Computed values

compound  symmetry  system  theory  remark  result  measured
La₄PoTe₃  Pm-3m  -  BEEF-vdW  -  calculated band-gap energy 0.0 eV  -
Ti2TaMn  P4/mmm  -  r2SCAN+SOC  -  N(E) within ~0.4 eV of EF 0.953 states/eV per atom  -
Ca₃TeC₃  P-6m2  -  DFT-r2SCAN  -  atomic volume 21 Å^3/atom  -
PtWNb₆  I4/mmm  (100) surface, 9.2 Å thin film  DFT-HSE06  -  calculated band-gap energy 0.0 eV  -
CoPrGe  P4/nmm  (100) surface, 4.1 Å thin film  BEEF-vdW  doubtful: it includes the strain energy of another functional's geometry  surface energy γ 1.1 J m⁻²  -
CuScSrTe₃  Cmcm  (110) surface, 4.0 Å thin film  r2SCAN+rVV10  -  E_vac − E_VBM 4.8 eV  -
Sn₂Co  I4/mcm  substitutional Nb on the Sn site (Nb_Sn), 25% Nb substitution  HSEsol  -  N(E) within ~0.4 eV of EF 0.417 states/eV per atom  -
Mg4P6N12S  I-43m  Ag substituting for Mg, 12.5% Ag  DFT-PBEsol  -  M_tot per cell 1 μ_B; highest spin magnetic moment among all atomic sites 0.269 μ_B  -
BeZnS2  Pmn21  -  HSE12s  -  calculated band-gap energy 3.9 eV  -
Ag2AlTe3  Cc  (010) surface, 13.3 Å film  DFT-HSE06  -  calculated band-gap energy 0.0 eV  -
SnLaO  P4/nmm  -  DFT-r2SCAN  -  atomic volume 23 Å^3/atom  -
AgLa₂Sr  P4mm  substitutional Ba on the Sr site (Ba_Sr), substitution level 1/8  DFT-PBEsol  -  N(E) within ~0.4 eV of EF 1.177 states/eV per atom  -
ordered Mg₀.₂₅Zn₀.₇₅WN₂  C2/m  -  DFT-HSE06  doubtful: it includes the strain energy of another functional's geometry  mixing energy relative to MgWN₂ and ZnWN₂ in the P63/mmc structure -1.299 meV/atom  -
Pd₂Si  P31m  substitutional As on the Si site (As_Si) (site 2 of 2), substitution level 1/9  r2SCAN+SOC  -  N(E) within ~0.4 eV of EF 0.193 states/eV per atom  -
SnMn₂ZnO₆  R3  substitutional N on the O site (N_O) (3-fold site), substitution level 1/24  DFT-PBEsol  -  M_tot per cell 31 μ_B; highest spin magnetic moment among all atomic sites 3.634 μ_B  -
WZnSr₂O₆  I4/m  (100) surface, 5.5 Å thin film  HSE12s  -  calculated smallest valence-to-conduction band gap at the same k-point 4.818 eV  -
MnGa4  R-3m  As substituting for Mn, 1 in 6  DFT-PBEsol  -  N(E) within ~0.4 eV of EF 0.403 states/eV per atom; M_tot per cell 0.000 μ_B; highest spin magnetic moment among all atomic sites 0.000 μ_B  -
Ni₅Co₆Ir  Cmmm  neutral Ni antisite on the Co site (Ni_Co) (next to 4 Co, 2 Ir and 6 Ni), 36-atom host supercell, chemical potentials taken from the elemental phases  DFT-PBEsol  -  defect formation energy -0.1 eV  -
InPt₂Sr₂  C2/c  -  MACE-MPA-0 (machine-learned potential)  -  atomic volume 26 Å^3/atom  volume 24.86 Å³/atom (diffraction)
ZrMn6GaGe5  P-6m2  -  DFT-PBEsol  -  N(E) within ~0.4 eV of EF 0.627 states/eV per atom; spin polarisation of the electronic states near the Fermi level 25.14 %; highest spin magnetic moment among all atomic sites 2.004 μ_B  -
YPt2Ge  Pnma  (001) surface, 8.3 Å film  DFT-PBEsol  -  work function 3.8 eV  -
Al₅CuNi₂  R3m  (11-20) surface, 6.9 Å thin film  DFT-HSE06  -  work function 4.3 eV  -
PtIrSc₂  P4/mmm  (110) surface, 9.1 Å thin film  N12  doubtful  N(E) within ~0.2 eV of EF 0.637 states/eV per atom  -
Y4N3  I4/mmm  -  DFT-r2SCAN  -  cell length a 4.917 angstrom; cell length c 9.833 angstrom; calculated density 5.556 g/cm³; ⟨dNN⟩ 2.412 angstrom; shortest interatomic distance 2.351 angstrom  -